DFT results

| Crystal | Symmetry | Case | Method | Remark | Result | experiment |
|---|---|---|---|---|---|---|
| VTaN2 | P-6m2 | - | MACE-MPA-0 (machine-learned potential) | without LO-TO splitting | highest zone-center phonon frequency 457 cm⁻¹ | - |
| Mg3TeO6 (magnesium orthotellurate) | R-3 | - | PBEsol | - | formation energy -2.19 eV per atom | - |
| Zn2MgS2Se (11-20) surface | P3m1 | 7.8-Å-thick slab | PBEsol+D3(BJ) | doubtful: it includes the strain energy of another functional's geometry | surface energy 0.82 J/m² | - |
| MgInAlO4 | R3m | neutral Al vacancy, 28-atom cell | PBE | - | net spin moment of the cell 3 μB; largest spin moment on one atom 0.506 μB | - |
| tetrataenite (FeNi) | - | (110) slab, 7.1-Å-thick slab | PBE | - | work function 4.57 eV | - |
| Al6ThLu (11-20) surface | P-6m2 | 15.7-Å-thick slab | r2SCAN+D3(BJ)-ATM | - | density of states within about 0.2 eV of the Fermi level 0.417 states/eV per atom | - |
| Zn2HfO4 | I41/amd | P substituting for O, 1 in 16 | PW91 | - | calculated gap between filled and empty levels 0.000 eV | - |
| ordered WSe0.25Te1.75 | P3m1 | neutral Se on the Te site (site 6 of 7), pure-element reservoirs, 36-atom supercell | SevenNet-l3i5 (machine-learned potential) | doubtful: it includes the strain energy of another functional's geometry | formation energy -0.54 eV | - |
| Cu3Ni (11-20) surface | R-3m | 7.4-Å-thick slab | LDA | - | density of states within about 0.2 eV of the Fermi level 0.679 states/eV per atom | - |
| GaTi2 | P6_3/mmc | - | PET-OMat-S (machine-learned potential) | - | volume 16.2 Å³ per atom | volume 16.15 Å³/atom (diffraction) |
| Ru3NiSi8 | Pm-3m | - | PBE | doubtful | density of states within about 0.4 eV of the Fermi level 0.476 states/eV per atom | - |
| Ta2N (tantalum heminitride) | I4_1/amd | - | optB86b-vdW | - | density of states within about 0.2 eV of the Fermi level 0.391 states/eV per atom | - |
| fluorite cadmium difluoride (110) surface | - | 15.2-Å-thick slab | LDA | doubtful: it includes the strain energy of another functional's geometry | surface energy 0.81 J/m² | - |
| AlGaIn2N4 | P3m1 | neutral Ga vacancy defect, supercell of 32 atoms | revTPSS | - | net spin moment of the cell 3 μB; largest spin moment on one atom 0.495 μB | - |
| BN (boron nitride) | P-6m2 | two-dimensional structure, 1 ML | HSE03 | - | ionization potential 6.48 eV | - |
| Sc2SeTe2 | - | neutral Se on the Te site (6-fold site) in a sheet, supercell of 35 atoms | PBE | doubtful | ionization potential 5.48 eV | - |
| AgYMg (10-10) surface | P-62m | 13.1-Å-thick slab | PBEsol | - | density of states within about 0.2 eV of the Fermi level 0.936 states/eV per atom | - |
| beta-beryllium monoxide (001) surface | - | 12.1-Å-thick slab | HSEsol | - | calculated band gap 7.05 eV | bulk BeO (wurtzite, P63mc): band gap 10.6 eV |
| TiGe2O6 (001) surface | C2/c | 5.2-Å-thick slab | PBEsol | doubtful: the result may have an error that comes from the set-up or the analysis | ionization potential 7.58 eV | - |
| InAlPAs | R3m | Ge substituting for As, 1 in 7 | LDA | - | lattice constant a 4.046 Å; lattice constant c 19.88 Å; mean distance from the doped site to its 4 nearest neighbours 2.474 Å; change in volume per atom 0.250 % | - |
| ordered Mg0.75Zn0.25O | P3m1 | - | PBE0@PBE | - | calculated band gap 4.80 eV | - |
| BeCdSi2P4 | I-4 | neutral Cd vacancy, 32-atom cell | PBE | doubtful | net spin moment of the cell 0.222 μB; largest spin moment on one atom 0.025 μB | - |
| CuAgCo (11-20) surface | P3m1 | 6.6-Å-thick slab | PBEsol | not the ground state | surface energy 1.49 J/m² | - |
| NbTiHf2O8 | I-4m2 | - | PBE | - | largest spin moment on one atom 0.432 μB | - |
| cubic boron monoarsenide | F-43m | neutral Li in an interstitial position, B-rich environment, 54 atoms per supercell | PBEsol | doubtful: it includes the strain energy of another functional's geometry | formation energy 1.37 eV | - |
| CdO | Fm-3m | (110) surface, 6.6 Å film | BLYP | - | density of states within about 0.2 eV of the Fermi level 0.204 states/eV per atom | - |
| Pb2SeTe | R-3m | - | PBEsol | - | volume 30.7 Å³ per atom | - |
| GeSe2 (germanium(IV) selenide) | Fdd2 | (010) slab, 15.5-Å-thick slab | PBE0@PBE | - | calculated band gap 3.02 eV | bulk GeSe2 (amorphous): optical gap 2.24 eV (298 K, approximate) |
| A-type gadolinium(III) oxide (0001) surface | - | 11.9-Å-thick slab | PBE | - | ionization potential 5.86 eV | - |
| InGaPAs | I212121 | - | r2SCAN | - | highest zone-centre vibration of the computed cell 343.6 cm⁻¹; energy of mixing from In2PAs and Ga2PAs in the P-4m2 structure 10.43 meV/atom | - |
| beta-trisilicon tetranitride (0001) surface | - | 5.9-Å-thick slab | PBE | - | ionization potential 6.16 eV | - |
| ordered Si0.75Ge0.25O2 | C2 | neutral Ge on the Si site (site 2 of 2), pure-element reservoirs, 24-atom supercell | MACE-MPA-0+D3(BJ) (machine-learned potential) | - | formation energy 3.66 eV | - |